formula; space group; case; theory; remark; ionization energy [eV]; measured
AlGaInN3; P2_1, #4; (001) slab, t_film = 14.7 Å; HSE06@PBE; -; 7.0; -
SnSSe; P3m1, #156; two-dimensional crystal, thickness 1 layer; revPBE+D3(BJ); doubtful; 6.2; -
Al2O3 (aluminum(III) oxide); -; (0001)-oriented film, approximately 9 Å thick, with Ga on the outermost Al sites; optB88-vdW; -; 6.7; -
beta-plumbous oxide; Pbcm, #57; two-dimensional crystal, 4-layer slab; DFT-LDA; -; 5.0; -
Sb4SSe2Te3; Cm; sheet, 2 layers; HSE06@PBE; doubtful; 4.7; -
wurtzite aluminum monophosphide; P6_3mc, #186; (11-20) slab, t_film = 5.8 Å; DFT-LDA; -; 5.9; -
elemental silicon-I; -; (111) slab, 12.6 Å thick hydrogen-passivated film; revPBE; -; 4.7; -
LiNa3S4; P-6m2, #187; (11-20) slab, t_film = 10.8 Å; DFT (PBEsol); -; 4.2; -
HfSiC2; P3m1, #156; (11-20) slab, t_film = 6.6 Å; DFT (PBE); -; 4.0; -
GeSiO4; P-42_1m, #113; (100) slab, t_film = 4.3 Å; revPBE+D3(BJ); -; 8.5; -
rhombohedral Sb2Se3; R-3m; sheet, 1 layer; r2SCAN+D4; -; 5.6; Sb2Se3 (orthorhombic, Pbnm setting, Pnma): ionisation energy 5.13 eV ((100) face, XPS valence band edge and secondary electron cut-off)
MoTe4Br; -; neutral Va_Te defect (site 1 of 4) in a sheet, 36-site supercell; HSE06@PBE; -; 5.2; -
CuPt-type AlInP2; -; (11-20) slab, t_film = 8.1 Å; r2SCAN meta-GGA; -; 5.8; -
GaAlSb2; R3m; (11-20) surface, 8.8 Å film; HSE06@PBE; -; 5.0; -
GeSi3; P3m1, #156; (11-20) slab, 9.6 Å thick hydrogen-passivated film; PBE0@PBE; -; 5.3; -
GeSi2; P-3m1, #164; (11-20) slab, 7.8 Å thick hydrogen-passivated film; DFT (PBE); -; 4.7; -
Bi3SbSeTe5; Cm, #8; two-dimensional crystal, 2-layer slab; PBE+D3(BJ); doubtful; 4.8; -
Ta2O5 (ditantalum pentoxide); Cmmm, #65; (110) slab, t_film = 11.0 Å; PBE0@PBE; -; 8.1; -
Ga2TeSe; R3m, #160; two-dimensional crystal, 2-layer slab; PBEsol+D3; doubtful; 4.8; -
AsN (arsenic mononitride); Cmc2_1, #36; two-dimensional crystal, thickness 1 layer; DFT-LDA; -; 5.2; -
GaIn4As5; R3m, #160; (11-20) slab, t_film = 8.5 Å; PBE+D4; -; 4.8; -
zinc-blende copper monochloride; -; (110) slab, t_film = 11.2 Å; DFT-LDA; -; 5.7; -
tetragonal zirconium oxide sulfide; -; (100) slab, t_film = 9.0 Å; HSE06@PBE; -; 6.5; -
TlBiTe2 (thallium bismuth ditelluride); R-3m, #166; (11-20) slab, t_film = 9.0 Å; DFT (PBEsol); -; 4.5; -
BiSb3Te6; Cm, #8; two-dimensional crystal, 2-layer slab; PBE+D3(BJ); -; 4.7; -
InScYN3; P3m1, #156; (11-20) slab, t_film = 10.1 Å; DFT (PBEsol); -; 3.7; -
ZnMg5O6; Cmmm, #65; (010) slab, t_film = 12.7 Å; PBE+D3(BJ); -; 4.2; -
ZnTe (zinc telluride); F-43m, #216; (110) slab, t_film = 13.1 Å; DFT (PBE); -; 5.2; ionisation energy 5.76 eV ((110) face)
As2Sb2SeTe5; Pm, #6; two-dimensional crystal, 2-layer slab; PBE+D3(BJ); doubtful; 4.5; -
Pb3CaI8; P-3m1, #164; two-dimensional crystal, 2-layer slab; DFT (PBE); -; 6.4; -
ZnHgSe2; R3m, #160; (11-20) slab, t_film = 10.4 Å; WC; -; 5.5; -
AlInSe3; R3c, #161; (11-20) slab, t_film = 13.3 Å; DFT (PBEsol); -; 5.9; -